{"formula": "In", "sg": "Cmcm", "observed": "In (I4/mmm): volume = 25.49 Å³/atom (diffraction)", "xc": "SevenNet-l3i5 (machine-learned potential)", "remark": "doubtful: it relaxed to a cell whose proportions differ from the given one's by over 8%", "volume [Å³ per atom]": 27.8}
{"formula": "SbGa₃NAs₃", "sg": "Pm", "xc": "r²SCAN", "volume [Å³ per atom]": 21.0}
{"formula": "ordered Cd₀.₈Zn₀.₂Se₀.₄Te₀.₆", "sg": "Imm2", "xc": "PBEsol", "volume [Å³ per atom]": 30.4}
{"formula": "ordered Ti₂CoAl₁.₅Ga₁.₅", "sg": "I4/mmm", "xc": "PET-OMat-S (machine-learned potential)", "volume [Å³ per atom]": 14.6}